With DFT (r2SCAN), we obtain for hexagonal cobalt monoselenide (CoSe) (P6₃/mmc) a wavenumber of the lowest-lying optical phonon at the Brillouin zone centre (negative if imaginary) of 105.7 cm^-1.

With Stillinger-Weber (force field), we obtain for trigonal Cd₆S₃SeTe₂ (P3m1) an atomic volume of 28.1 Å^3/atom.

With PBE0+D3(BJ)-ATM, we obtain for Na3CuI4 (R-3m) a computed E_gap of 4.02 eV.

With hybrid DFT (HSE06), we obtain for GeSc2SeTe3 (Imm2) a computed lowest direct bandgap of 0.932 eV.

Calculations on rhombohedral Nb₄VC₅ (niobium vanadium carbide) (R3̄m) (at 2 GPa) with PET-MAD-S 1.6 (machine-learned potential) yield an atomic volume of 10.8 Å^3/atom.

Calculations on rhombohedral C₈GeSi₇ (R3m) with PET-OMat-S (machine-learned potential) yield an incompressibility of 203 GPa.

With r²SCAN+D3(BJ), we obtain for zinc-blende lithium chloride a relative energy E_rel (reference: I4/mmm structure) of -57.41 meV atom⁻¹.

Calculations on RuIn3 (P42/mnm) (+1.2% biaxial strain in the (001) plane) with DFT (PBEsol) yield a computed E_gap of 0.16 eV.

With HSE06@PBE, we obtain for trigonal MgZn₃O₄ (magnesium zinc oxide) (P3m1) (+3% biaxial strain in the (0001) plane) a computed E_gap of 2.78 eV. In the lab, Mg0.25Zn0.75O (alloy, wurtzite, P63mc) shows a band gap of 3.8 eV (film, 300 K, optical absorption).

With DFT-LDA, we obtain for a two-dimensional crystal of GeS₂Sb₂Te₂ (+0.8% biaxial strain in its plane) (remark: doubtful) an ionization energy of 6.46 eV.

Calculations on cubic NaCd₂ intermetallic (Fd3̄m) with DFT-LDA (remark: doubtful) yield a DOS within ~0.2 eV of E_F of 0.352 states/eV per atom.

With MACE-MPA-0+D3(BJ) (machine-learned potential), we obtain for rutile germanium oxide (P4₂/mnm) (at 8 GPa) a Voigt–Reuss–Hill shear modulus of 136.7 GPa, a Hill-averaged Young's modulus of 347.4 GPa, a single-crystal elastic constant C11 of 329.1 GPa, a single-crystal elastic constant C12 of 221.5 GPa, a single-crystal elastic constant C13 of 169.4 GPa and a single-crystal elastic constant C33 of 511.1 GPa. Experimentally, GeO2 (P42/mnm) at ambient pressure has a C11 of 337.2 GPa (single crystal, ultrasonics), a C12 of 188.2 GPa (single crystal, ultrasonics), a C13 of 187.4 GPa (single crystal, ultrasonics) and a C33 of 599.4 GPa (single crystal, ultrasonics). Experimentally, GeO2 (tetragonal, P42/mnm) at ambient pressure has a shear modulus of 150 GPa (isotropic average) and a Young's modulus of 378 GPa (isotropic average).